Computed values

When Sb4AlNAs4 (I-4) is calculated with MACE-MPA-0 (machine-learned potential) (remark: doubtful: it relaxed to a cell whose proportions differ from the given one's by over 8%), the V/N is 27.2 Å^3/atom.
When FrBe2BO3F2 (No. 155) (-1% equibiaxial strain in (0001)) is calculated with DFT (PBEsol), the V/N is 13.9 Å^3/atom.
We ran WC on MgPbSSe (P4/mmm) and found that its V/N is 24.2 Å^3/atom.
We ran PET-OMAD-S+D3(BJ) (machine-learned potential) on In2GaTeSe2 (No. 156) (uniaxial [11-20] strain of -0.8%) and found that its V/N is 27.4 Å^3/atom.
When ordered In0.2Al0.8P (No. 160) (+0.5% equibiaxial strain in (0001)) is calculated with GFN1-xTB (tight binding), the V/N is 22.6 Å^3/atom.
When Mg6RuIn2 (P-62m) is calculated with MS1, the V/N is 20.9 Å^3/atom.
We ran PET-OMat-S (machine-learned potential) on Zr4SnGe (Imma) and found that its V/N is 21.7 Å^3/atom.
We ran rev-vdW-DF2 on NbNi3 (Pmmn) and found that its V/N is 12.2 Å^3/atom. Experimentally, it has a volume of 12.44 Å³/atom (diffraction).
We ran PBEsol+U on SrCu2O4 (No. 53) and found that its V/N is 13.5 Å^3/atom.
We ran DFT (PBEsol) on CdHgC4N4S4 (No. 82) and found that its V/N is 21.4 Å^3/atom.
We ran DFT (PBEsol) on RbAgInF6 (No. 5) and found that its V/N is 19.2 Å^3/atom.
When Sn4S6SeTe (No. 160) is calculated with DFT (r2SCAN), the V/N is 25.5 Å^3/atom.
We ran hybrid DFT (HSE06) on GeS2 (I-42d) (-2.4% uniaxial strain along [110]) and found that its V/N is 24.3 Å^3/atom. In the lab, unstrained GeS2 (I-42d) shows a volume of 22.88 Å³/atom (diffraction).
We ran DFT (LDA) on Cu2ZnSnSe4 (I-42m) and found that its V/N is 21.9 Å^3/atom. Experimentally, it has a volume of 22.93 Å³/atom (diffraction).
We ran DFT (PBEsol) on NbZrCN (No. 160) and found that its V/N is 11.5 Å^3/atom.
When carbon dioxide (No. 166) (under an applied pressure of 1.5 GPa) is calculated with r²SCAN+D3(BJ), the V/N is 12.5 Å^3/atom. Experiment gives CO2 (Pa-3) at ambient pressure a volume of 14.82 Å³/atom (150 K, diffraction).
We ran hybrid DFT (HSE06) on InAl7N5AsP2 (No. 6) (uniaxial [010] strain of +2%) and found that its V/N is 14.6 Å^3/atom.
When KNaCa2F2Br4 (Amm2) is calculated with DFT (PBEsol), the V/N is 26.7 Å^3/atom.
When BaSrCu3O5 (No. 38) (-3% equibiaxial strain in (001)) is calculated with MACE-MPA-0 (machine-learned potential), the V/N is 14.8 Å^3/atom.
We ran HSE06+D3 on rhombohedral yttrium oxychloride and found that its V/N is 19.5 Å^3/atom. In the lab, YOCl (P4/nmm) shows a volume of 16.75 Å³/atom (diffraction).
When ZnHgSe2 (Cm) (+2% uniaxial strain along [001]) is calculated with SOGGA11, the V/N is 28.3 Å^3/atom.
When GeSi6C (No. 156) (+1.5% equibiaxial strain in (0001)) is calculated with DFT (PBEsol), the V/N is 18.2 Å^3/atom.
We ran PBEsol+D3(BJ) on ordered In0.25Ga0.75As (No. 115) and found that its V/N is 23.3 Å^3/atom.
When Au2Cu2SnSb (No. 107) (+2% equibiaxial strain in (001)) is calculated with DFT (r2SCAN), the V/N is 18.8 Å^3/atom.
When ScTiNO2 (No. 24) is calculated with r²SCAN+D3(BJ), the V/N is 10.6 Å^3/atom.
When InCdF3 (Pm-3m) is calculated with PET-MAD-S 1.6 (machine-learned potential), the V/N is 17.0 Å^3/atom.
We ran DFT (PBEsol) on GdTi2Mn3 (No. 123) (remark: not the ground state) and found that its V/N is 14.8 Å^3/atom.
We ran GFN1-xTB (tight binding) on cubic boron nitride (+2.4% equibiaxial strain in (110)) and found that its V/N is 6.1 Å^3/atom. Measurements on unstrained BN (F-43m) find a volume of 5.91 Å³/atom (diffraction).
We ran r²SCAN-L on Mg3Sr (No. 225) and found that its V/N is 27.6 Å^3/atom.
We ran GFN1-xTB (tight binding) on GeSi3 (Cmcm) (-0.75% biaxial strain in the (001) plane) and found that its V/N is 22.4 Å^3/atom.
We ran DFT (PBEsol) on D0a TiCu3 (uniaxial [100] strain of -1%) and found that its V/N is 12.4 Å^3/atom.
We ran DFT (r2SCAN) on InAlB2N4 (No. 6) and found that its V/N is 9.1 Å^3/atom.